Computed values

1. LiAg₂SbSe₄ in I-4, tetragonal: PET-MAD-S 1.6 (machine-learned potential) GH 10.82 GPa, Young's modulus (Voigt–Reuss–Hill average) 29.60 GPa, single-crystal elastic constant C11 47.50 GPa, single-crystal elastic constant C12 36.76 GPa, single-crystal elastic constant C13 31.90 GPa, single-crystal elastic constant C33 42.36 GPa
2. tin niobium molybdenum sulfide SnNbMoS₆ in P3m1, trigonal: PET-OMat-S (machine-learned potential) (remark: doubtful: it includes the strain energy of another functional's geometry) ΔEf -0.58 eV atom⁻¹
3. FeZn₆ intermetallic in Fm-3m, cubic, (111)-plane biaxial strain: +3%: DFT-PBEsol atomic volume 14.7 Å³ per atom
4. Hf₃RuRh₂ intermetallic in P4/mmm, tetragonal: MACE-MPA-0 (machine-learned potential) lowest q = 0 optical phonon frequency ν_opt (minus sign if imaginary) 59.72 1/cm
5. V₃WCN₂ in Imm2, orthorhombic, (010)-plane biaxial strain: -1.2%: DFT-r2SCAN DOS within ~0.2 eV of EF 0.538 states/eV per atom, ΔE vs. the undeformed cell 7.307 meV atom⁻¹, mean biaxial stress (tension positive) -9.867 GPa
6. CrPd5As in P4/mmm: PET-OMat-S (machine-learned potential) (remark: not the ground state) lowest q = 0 optical phonon frequency ν_opt (minus sign if imaginary) 91.62 1/cm
7. CrRu₂Ir₆ intermetallic in C2/m, monoclinic, (001)-plane biaxial strain: +1.6%: DFT-r2SCAN longest Ru–neighbour distance in the first coordination sphere 2.750 Å, εzz (z normal to the (001) plane) -0.934 %
8. Mg₄ZnSeTe₄ in Cm, monoclinic: DFT-PBEsol (remark: doubtful) harmonic mean of the directional hole effective masses 0.389 mₑ
9. SrTiIrAl in F-43m: DFT-PBEsol K0 115 GPa
10. Sr₂ZnGeN in P2₁/m, monoclinic: DFT-HSE06 ΔEf -0.51 eV atom⁻¹
11. magnesium zinc indium oxide MgZnIn₄O₈ in Amm2, orthorhombic: DFT-r2SCAN ΔEf -1.86 eV atom⁻¹
12. C₇H₉NO₂S in P1, triclinic: HSE06+D3(BJ) (remark: doubtful) conduction-band effective mass 2.30 mₑ
13. beryllium mercury zinc telluride BeHg₂ZnTe₄ in R3m, rhombohedral: DFT-r2SCAN conduction-band effective mass 0.05 mₑ
14. Cd₄HgSTe₄ in Cm, monoclinic: vdW-DF atomic volume 36.3 Å³ per atom
15. Mn₃Pt₂Pd₅ intermetallic in P4/mmm, tetragonal: PET-OMat-S (machine-learned potential) atomic volume 15.1 Å³ per atom
16. Au₂AgCo₂Zn₂ intermetallic in C2/m, monoclinic: DFT-HSE06 (remark: doubtful: it relaxed to a cell whose proportions differ from the given one's by over 8%) calculated VBM–CBM gap 0.00 eV
17. magnesium tin chloride MgSn₂Cl₆ in C2/m, monoclinic: rVV10 atomic volume 26.9 Å³ per atom
18. barium indium oxide BaIn₂O₄ in P2₁/m, monoclinic, (100)-plane biaxial strain: -1.6%: DFT-PBEsol atomic volume 15.3 Å³ per atom; vs lab value: unstrained BaIn2O4 (P21/c): volume = 14.68 Å³/atom (diffraction)
19. Fe₂Mn₃Pt intermetallic in P-3m1, trigonal, (0001)-plane biaxial strain: -1.2%: PET-OMat-S (machine-learned potential) atomic volume 12.3 Å³ per atom
20. Cd3Zn2Te5 in R3m: DFT-r2SCAN calculated minimum vertical band gap 1.194 eV; vs lab value: Zn0.40Cd0.60Te (alloy, F-43m): band gap = 1.84 eV (film, 4.5 K, exciton photoluminescence plus binding energy)
21. MnFe₄Co₂Ni intermetallic in I4/mmm, tetragonal: DFT-r2SCAN isotropic aggregate VP 6.142 km s⁻¹, transverse acoustic velocity vT in polycrystalline form 3.406 km s⁻¹, elastic-constant Debye temperature TD 498.9 K
22. HfTi₂SiO₈ in Pmmn, orthorhombic, at the lattice parameters of HfSn₂SiO₈: DFT-HSE06 calculated minimum vertical band gap 3.106 eV, median photon energy of the optical transitions 7.860 eV
23. Sc₄SiGeS₂ in Cmmm, orthorhombic: DFT-r2SCAN ΔEf -1.49 eV atom⁻¹
24. In7GaSe5S3 in P3m1: rVV10 K0 29 GPa
25. yttrium cobalt oxide Y₃CoO in P4/mbm, tetragonal: PBEsol+DMFT largest local d moment surviving at long times in the paramagnet 0.303 μB, highest instantaneous on-site magnetic moment of the d electrons 1.507 μB, ratio of the quasiparticle effective mass to the band mass 1.230
26. aluminum phosphide Al₁₃P₂ in R-3m, rhombohedral: PET-MAD-S 1.6 (machine-learned potential) single-crystal elastic constant C44 16.25 GPa, Poisson's ratio (Voigt–Reuss–Hill average) 0.396, isotropic aggregate VP 6.120 km s⁻¹, transverse acoustic velocity vT in polycrystalline form 2.539 km s⁻¹, elastic-constant Debye temperature TD 294.8 K
27. barium lead telluride BaPb₄Te₅ in Immm, orthorhombic: SCAN (remark: doubtful) harmonic mean of the directional hole effective masses 0.172 mₑ
28. ordered In₀.₂₅Ga₀.₇₅N in Pmm2, orthorhombic: PET-OMat-S (machine-learned potential) K0 150 GPa
29. barium manganese molybdenum oxide Ba₂MnMoO₆ in Fm-3m, cubic: DFT-PBEsol lattice parameter a 8.004 Å, D_calc 6.755 g/cc, mean NN distance 2.137 Å; vs lab value: a = 8.163 Å (1.5 K, high-resolution neutron powder diffraction)
30. W2S2TeSe in Imm2: r²SCAN-L DOS within ~0.4 eV of EF 0.492 states/eV per atom
31. Cu₃CoPtNi intermetallic in P4mm, tetragonal: SevenNet-l3i5 (machine-learned potential) K0 160 GPa
32. t-LaVO₄, +1% [100] uniaxial strain: DFT-PBEsol calculated minimum vertical band gap 3.070 eV